Task: estimate the B3LYP result for tellurantimony (Sb₂Te₃) (remark: it relaxed far from the starting structure; without LO-TO splitting).
Answer: top optical phonon 169 cm-1
In the lab, Sb2Te3 (R-3m) shows a highest zone-centre phonon of 165 cm⁻¹ (rhombohedral, Raman spectroscopy).

Q: What does LDA give for rutile SnO₂ (space group P4₂/mnm) (remark: without LO-TO splitting)?
A: The top optical phonon is 755 cm-1.
Experimentally, it has a highest zone-centre phonon of 782 cm⁻¹ (rutile, single crystal, B2g).